DFT results

- Cu (Im-3m): PET-OMAD-S (machine-learned potential) cell volume per atom 11.4 Å³/atom; vs observed: Cu (Fm-3m): volume 11.58 Å³/atom (diffraction)
- LaLuCu2O2Te2 (No. 99): B1WC cell volume per atom 18.7 Å³/atom
- CaPbHf2O6 (No. 44): SevenNet-0+D3(BJ) (machine-learned potential) cell volume per atom 13.4 Å³/atom
- Mg3BN3 (P4/mmm): LDA cell volume per atom 10.5 Å³/atom; vs observed: Mg3BN3 (P63/mmc): volume 12.46 Å³/atom (diffraction)
- Pb4SSe2Te (No. 99): r2SCAN cell volume per atom 30.6 Å³/atom
- Rb2Ba2AsSb (No. 99): PET-MAD-S 1.6 (machine-learned potential) cell volume per atom 47.3 Å³/atom
- Zr3TiIn2C2 (No. 156): PET-MAD-S 1.6 (machine-learned potential) cell volume per atom 17.6 Å³/atom
- Be3Hg2ZnS6 (No. 156), (0001)-plane biaxial strain: -1.2%: PET-OMat-S (machine-learned potential) cell volume per atom 18.8 Å³/atom
- Al5P3Sb2 (No. 160): r2SCAN+D4 cell volume per atom 23.6 Å³/atom
- LiYTe2 (No. 123): PBEsol cell volume per atom 27.5 Å³/atom
- InGa2BSb4 (R3m): HSE06 cell volume per atom 27.6 Å³/atom
- HgMoN2 (No. 186): PBEsol cell volume per atom 12.2 Å³/atom
- Cs2YAgBr6 (No. 225): r2SCAN cell volume per atom 35.7 Å³/atom
- TiO2 (No. 33): LDA cell volume per atom 23.8 Å³/atom; vs observed: TiO2 (P42/mnm): volume 10.39 Å³/atom (300 K, diffraction)
- In5As2Sb3 (No. 166): PBEsol cell volume per atom 25.5 Å³/atom
- Ca2PdAuP2 (Amm2): PET-OMat-S (machine-learned potential) cell volume per atom 20.8 Å³/atom
- Mo2ReSSe5 (Cm), -0.8% biaxial strain in the (001) plane: r2SCAN+rVV10 cell volume per atom 19.8 Å³/atom
- AlNb2GaSb2 (P-4m2): PET-OMat-S (machine-learned potential) cell volume per atom 19.7 Å³/atom
- GaAl2As3 (No. 21): PET-OMAD-S (machine-learned potential) cell volume per atom 22.9 Å³/atom
- ZnAu3 (Pm-3m): rMS-RPBEl cell volume per atom 16.4 Å³/atom; vs observed: ZnAu3 (Cmce): volume 16.26 Å³/atom (diffraction)
- Mg3RhGa2 (Immm), +1% uniaxial strain along [100]: PBEsol cell volume per atom 17.8 Å³/atom
- niggliite (PtSn): r2SCAN cell volume per atom 20.3 Å³/atom; vs observed: volume 19.81 Å³/atom (diffraction)
- CaAg3Ge (P4mm): PBEsol cell volume per atom 20.4 Å³/atom
- YAl2 (No. 191), (0001)-plane biaxial strain: -2%: TPSS cell volume per atom 20.4 Å³/atom